Simulation summary

1. zinc-blende GaAs: LDA (remark: without LO-TO splitting) maximum zone-center phonon frequency (no LO-TO splitting) 269 cm-1; vs observed: highest zone-centre phonon = 267.5 cm⁻¹ (zone-centre TO phonon)
2. Cu4In3Sn (Pmm2), +1.2% uniaxial strain along [001]: MACE-MPA-0 (machine-learned potential) mean atomic volume 18 Å³/atom
3. BaMnSb2 (I4/mmm): LDA largest atomic spin magnetic moment 3.709 Bohr magnetons; vs observed: ordered moment = 3.95 μB (for Mn, at 4 K, by neutron diffraction, on a single crystal)
4. CdCl2 (P63mc): PET-MAD-S 1.6+D3(BJ) (machine-learned potential) mean atomic volume 25 Å³/atom; vs observed: CdCl2 (R-3m): volume = 24.94 Å³/atom (diffraction)
5. ordered W0.5Mo0.5O3 (P4/mmm): SevenNet-0 (machine-learned potential) (remark: without LO-TO splitting) maximum zone-center phonon frequency (no LO-TO splitting) 839 cm-1
6. MoAl2 (I4/mmm): PBEsol (remark: doubtful: the cell is unstable against strain in DFT) stiffness matrix element C11 119.4 GPa, stiffness matrix element C12 208.7 GPa, stiffness matrix element C13 113.8 GPa, stiffness matrix element C33 216.0 GPa, stiffness matrix element C44 84.32 GPa
7. Cu2InGaO4 (P-3m1), ε_[1-100] = -2.4%, uniaxial: MACE-MPA-0 (machine-learned potential) mean atomic volume 13 Å³/atom
8. BiAl3O6 (R3): MACE-MPA-0 (machine-learned potential) (remark: without LO-TO splitting) maximum zone-center phonon frequency (no LO-TO splitting) 724 cm-1
9. BaSnNb2O6 (P4/mmm), ε_biax = -1% in the (001) plane: PBE DOS near E_F (about ±0.2 eV) 0.309 states/eV per atom
10. KBiTi2O6 (P4/mmm), 10 GPa: r2SCAN (remark: doubtful) CBM effective mass 0.71 m0
11. LaYTe6, sheet: WC vacuum work function 5.2 eV
12. MgCo2O3 (Cmc21): r2SCAN harmonic mean of the directional hole effective masses 1.754 m0, largest atomic spin magnetic moment 2.630 Bohr magnetons